Simulation summary

| Formula | Symmetry | Case | Method | Calculated band gap [eV] | experiment |
|---|---|---|---|---|---|
| MgIrLi2 | Fmmm, #69 | - | TM | 0.0 | - |
| TaSSe | R3m, #160 | two-dimensional structure, 2 layers | r2SCAN+D3(BJ) | 0.0 | bulk TaSSe (phase not stated): band gap = 0 eV (a metal, no gap) |
| Pt3SeTe5 | P31m, #157 | (10-10) surface, 12.1 Å film | SG4 | 0.0 | - |
| Hf3Ti2C2N3 | Imm2, #44 | (010) surface, 8.9 Å film | hybrid DFT (HSE06) | 0.0 | - |
| Ca2Al3 | Fdd2, #43 | (100) surface, 5.1 Å film | r2SCAN+D4 | 0.0 | - |
| MgCu2SiTe3S | Pc | - | hybrid DFT (HSE06) | 1.8 | - |
| NbMo2 | I4/mmm, #139 | (110) surface, 6.7 Å film | hybrid DFT (HSE06) | 0.0 | - |
| CaMg2Cu2 | C2/m | (010) surface, 8.1 Å film | hybrid DFT (HSE06) | 0.0 | - |
| Hf2Ru6C | Fm-3m, #225 | - | MS1 | 0.0 | - |
| LiAuC2 | P-6m2, #187 | (11-20) surface, 9.4 Å film | hybrid DFT (HSE06) | 2.3 | - |
| MgZrAl | - | thin film exposing the (10-10) face, about 14 Å thick (on the ordered crystal's own axes) | HISS | 0.0 | - |
| Zr2NbSe6 | C2/m, #12 | two-dimensional structure, 2 layers | DFT (LDA) | 0.0 | - |
| W2SnS5Te | Cm, #8 | two-dimensional structure, 2 layers | hybrid DFT (HSE06) | 0.7 | - |
| Cr12GaSn2 | I4/m, #87 | - | OFR2 | 0.0 | - |
| MgCdHg2Te4 | R3m, #160 | - | WC | 0.2 | - |
| NaYSSe | R3m, #160 | (11-20) surface, 8.0 Å film | HISS | 3.6 | - |
| Ba4Mg4PbGe3 | I4mm, #107 | - | DFT-PBEsol | 0.0 | - |
| Fe5Rh | - | thin film exposing the (100) face, about 13 Å thick | hybrid DFT (HSE06) | 0.0 | - |
| TiCo2Al2 | I4mm, #107 | (100) surface, 11.2 Å film | hybrid DFT (HSE06) | 0.0 | - |
| TiW2AgAl5 | Fmm2 | - | DFT-PBEsol | 0.0 | - |
| Zr6CuGaGe | P-6, #174 | - | DFT-PBEsol | 0.0 | - |
| Y4SnC2Bi | P-6m2 | (11-20) surface, 7.2 Å film | hybrid DFT (HSE06) | 0.0 | - |
| MgCdTe2 | Pmc21 | (110) surface, 7.9 Å film | hybrid DFT (HSE06) | 2.7 | - |
| double perovskite MgLa2RhO6 | - | (010) surface, 5.6 Å film | DFT-PBEsol | 0.0 | - |
| Ga6Te5Se | Cm, #8 | - | r2SCAN+D3(BJ) | 1.2 | - |
| AgAuS2 | C2/m, #12 | (010) surface, 7.2 Å film | DFT (LDA) | 0.0 | - |
| LaIrSn3 | - | thin film exposing the (100) face, about 10 Å thick (on the ordered crystal's own axes), with Ge for the outermost Sn | BLYP | 0.0 | - |
| epsilon-Ti2N | P42/mnm | (110) surface, 13.9 Å film | hybrid DFT (HSE06) | 0.0 | - |
| MgZn2O3 | Cc, #9 | (010) surface, 4.8 Å film | hybrid DFT (HSE06) | 3.4 | MgZn2O3 (alloy, P63mc): band gap = 3.99 eV (film, optical transmission) |
| BaNiGe | Pnma, #62 | - | HISS+SOC | 0.0 | - |
| Ba2SbSnP | P2_1/m, #11 | (100) surface, 14.7 Å film | hybrid DFT (HSE06) | 0.6 | - |
| Ti4ZnGeC2 | P-6m2, #187 | - | hybrid DFT (HSE06) | 0.0 | - |